Computed values

r2SCAN predicts that ZnCu₂GeSTe₃ in Cm, monoclinic has a lattice constant a of 8.230 Å, a lattice constant b of 8.304 Å and a lattice constant c of 7.086 Å.
PBEsol predicts that substitutional La on the Ba site (La_Ba) in barium disilicide (BaSi₂) in R3̄m, rhombohedral (1 in 8) has a substitution energy of -0.48 eV.
PBEsol+SOC gives the (112̄0) face of TlNdS₂ in R3̄m, rhombohedral (4.1 Å film) a net magnetic moment of 0.74 μB/atom.
HSE06 gives GaAl₃Mn₄Ge₄ in I4mm, tetragonal (remark: doubtful) a formation energy of -0.08 eV/atom.
PBEsol predicts that a neutral Pt vacancy (5-fold site) in BaPt2Ga2 in P4/nmm (30-atom cell, from the pure elements) has a formation energy of 2.05 eV.
TPSS predicts that hexagonal-diamond germanium in P6₃/mmc, hexagonal has a volume of 23.7 Å³/atom. In the lab, Ge (Fd-3m) shows a volume of 22.63 Å³/atom (diffraction).
r2SCAN gives the (112̄0) face of InKSbH in R3m, rhombohedral (9.1 Å film) an ionization energy of 4.14 eV.
PBEsol predicts that substitutional Ir on the Cu site (Ir_Cu) in triclinic copper tungstate (1 in 4) (remark: not the ground state) has a lattice constant a of 4.592 Å, a lattice constant b of 4.940 Å, a lattice constant c of 5.699 Å, a mean distance from the doped site to its 4 nearest neighbours of 1.984 Å and a change in volume per atom of -2.574 %.
r2SCAN gives a neutral Sb vacancy in K2LiSb in Cmcm (32-atom cell) a mean outward shift of the defect site's first shell of neighbours of 0.069 Å and a largest shift of a host atom of 0.145 Å.
PET-OMat-S (machine-learned potential) gives neutral Mo on the W site (Mo_W) (site 1 of 3) in MoW₇ in R3̄m, rhombohedral (32-atom cell, W-rich) a formation energy of 0.02 eV.
HSE06 gives the (100) face of Pd₄Si in P4/nbm, tetragonal (11.0 Å film) a work function of 4.32 eV.
HSE06 predicts that Cd substituting for In (site 3 of 4) in In4AlP4As in Imm2 (1 in 12) has a computed widest gap near the Fermi level of 1.362 eV and a computed gap between filled and empty levels of 0.000 eV.
rMS-RPBEl predicts that neutral Al on the Sc site (Al_Sc) (next to 8 Al) in Al₃AgSc₄ in Pmmm, orthorhombic (32-atom cell) has a density of states within about 0.4 eV of the Fermi level of 0.619 states/eV per atom.
r2SCAN gives Bi₄Ni in P4/nbm, tetragonal (remark: doubtful; without LO-TO splitting) a highest zone-center phonon frequency of 118 cm-1.
TM predicts that a sheet of CeH₂P₂O₆ in P3̄m1, trigonal (3 layers) has an ionization energy of 6.68 eV.
PBEsol predicts that substitutional Sb on the In site (Sb_In) (site 1 of 2) in Ga₂In₃Te₅ in C2/m, monoclinic (11.1% Sb) has a density of states within about 0.4 eV of the Fermi level of 0.420 states/eV per atom.
MS1 predicts that the (010) face of Ti₂ScN₂ in Immm, orthorhombic (6.2 Å film) has a work function of 2.97 eV.
HSE06 predicts that the (100) face of In₅PAs₄ in Imm2, orthorhombic (6.4 Å film) has a computed band gap of 1.07 eV.
r2SCAN predicts that a neutral Ga vacancy (site 2 of 2) in InGa6P7 in R3 (28-atom cell, from the pure elements) has a formation energy of 4.78 eV.
r2SCAN gives AuLa₂ in Pnma, orthorhombic a density of states within about 0.4 eV of the Fermi level of 0.900 states/eV per atom.
HSE12 gives substitutional W on the Ti site (W_Ti) (site 1 of 3) in Ni₃Ti₄ in R3̄, rhombohedral (1 in 16) a density of states within about 0.4 eV of the Fermi level of 0.538 states/eV per atom.
r2SCAN gives a neutral Ga vacancy (V_Ga) (site 3 of 4) in Ga₉AgY₂ in P4/mmm, tetragonal (24-atom cell) a density of states within about 0.4 eV of the Fermi level of 0.303 states/eV per atom.
MS0 gives substitutional Ge on the Nb site (Ge_Nb) in potassium niobate (KNbO₃) in Amm2, orthorhombic (1 in 8) a largest spin moment on one atom of 0.136 μB.
SevenNet-l3i5 (machine-learned potential) gives substitutional Ga on the Si site (Ga_Si) (site 2 of 5) in SnSi₅ in Cmc2₁, orthorhombic (1 in 30) a substitution energy of -0.12 eV.